Computed values

MACE-MPA-0 (machine-learned potential) run on Al4CoCu3 [No. 65] finished: volume = 12.7 A^3/atom
DFT-r2SCAN run on ordered Mg0.5Zn0.5SnTe2 [No. 10] finished: volume = 28.6 A^3/atom
MACE-MPA-0 (machine-learned potential) run on AlCaNi2Si [No. 119] finished: volume = 16.1 A^3/atom
optB88-vdW run on MoNi3 [No. 59] finished: volume = 11.9 A^3/atom [observed: volume = 11.90 Å³/atom (diffraction)]